{"compound": "Be7Cd8SnGe16P32", "space_group": "I-4", "method": "HSEsol", "net moment [μB/atom]": 0.00}
{"compound": "BeAl2GeN4", "space_group": "I-42m", "method": "r2SCAN", "net moment [μB/atom]": 0.00}
{"compound": "Sc2GeO5", "space_group": "C2/c", "method": "r2SCAN+rVV10", "bulk modulus [GPa]": 128}
{"compound": "MgRu2P", "space_group": "Cmcm", "method": "r2SCAN", "density [g/cm³]": 7.49, "energy above competing phases [meV/atom]": 14, "cohesive energy [eV/atom]": 4.93, "states at Fermi level [per eV per atom]": 0.43}
{"compound": "Ag2MgSiSe2S2", "space_group": "C2", "method": "r2SCAN", "net moment [μB/atom]": 0.00}
{"compound": "Ba5Ca4Y4Mn4O21", "space_group": "I4/m", "method": "r2SCAN+U", "energy of formation [eV/atom]": -3.11}
{"compound": "Zr2V3Ru(11-23) slab", "space_group": "P63/mmc", "method": "r2SCAN", "surface energy [J/m2]": 2.49}
{"compound": "cubic perovskite BaZrO3", "measured": "band gap = 5.0 eV (perovskite, powder, optical spectroscopy)", "method": "HSE06", "theoretical band gap [eV]": 4.71}
{"compound": "Y4Ga2O9", "space_group": "P21/c", "method": "G0W0 with spin-orbit coupling", "theoretical band gap [eV]": 6.03}
{"compound": "BiSbO4", "space_group": "Pnna", "method": "r2SCAN", "energy of formation [eV/atom]": -1.51}
{"compound": "Ca2Zn3Ga(11-2) slab", "space_group": "Cm", "method": "r2SCAN", "surface energy [J/m2]": 0.91}
{"compound": "MnPtZn2(100) slab", "space_group": "Pmmn", "method": "r2SCAN", "surface energy [J/m2]": 1.31}
{"compound": "Sc4GeN3(10-12) slab", "space_group": "P63/mmc", "method": "r2SCAN", "work function [eV]": 3.08}
{"compound": "Ti2Si(112) slab", "space_group": "I4/mcm", "method": "PBEsol", "surface energy [J/m2]": 2.43}
{"compound": "Sc5Sb4Te", "space_group": "Immm", "method": "r2SCAN+rVV10", "bulk modulus [GPa]": 72}
{"compound": "NaPb3Cl7", "space_group": "Cmcm", "method": "r2SCAN+rVV10", "density [g/cm³]": 4.68, "energy above competing phases [meV/atom]": 69, "cohesive energy [eV/atom]": 3.30}
{"compound": "Hg5TeSe4", "space_group": "R3m", "method": "r2SCAN+rVV10", "density [g/cm³]": 7.98, "energy above competing phases [meV/atom]": 29, "cohesive energy [eV/atom]": 1.91, "states at Fermi level [per eV per atom]": 0.03}
{"compound": "Ge32PoSe31", "space_group": "Pm-3m", "method": "r2SCAN", "energy of formation [eV/atom]": -0.12}
{"compound": "In2GeTe", "space_group": "P-4m2", "method": "r2SCAN+rVV10", "energy of formation [eV/atom]": -0.20}
{"compound": "BiInO3", "space_group": "Pna21", "method": "HSE06", "theoretical band gap [eV]": 4.14}
{"compound": "ScMo", "space_group": "P4/nmm", "method": "r2SCAN", "theoretical band gap [eV]": 0.00}
{"compound": "TiSn2(010) slab", "space_group": "Fddd", "method": "r2SCAN", "surface energy [J/m2]": 0.93}
{"compound": "antiperovskite Ni3InN", "method": "r2SCAN", "shear modulus [GPa]": 72, "Young's modulus [GPa]": 194}
{"compound": "TbB", "space_group": "R-3m", "method": "r2SCAN+D4", "energy of formation [eV/atom]": -0.45}